Co (Fm3̄m); TASK; electronic DOS in a window of about ±0.4 eV centered on the Fermi energy: 0.857 states/eV per atom; electron spin polarization in an energy window around EF: -73.62 %; maximum spin magnetic moment on a single atom: 1.836 μ_B [measured: Co (cubic close-packed (fcc), nanocrystalline, Fm-3m): ordered moment = 1.8 μB (film, 21.6 nm, for Co, 300 K, SQUID magnetometry)]
MoP (P3m1), Al substituting for Mo, 1 in 18; DFT (PBEsol); electronic DOS in a window of about ±0.4 eV centered on the Fermi energy: 0.400 states/eV per atom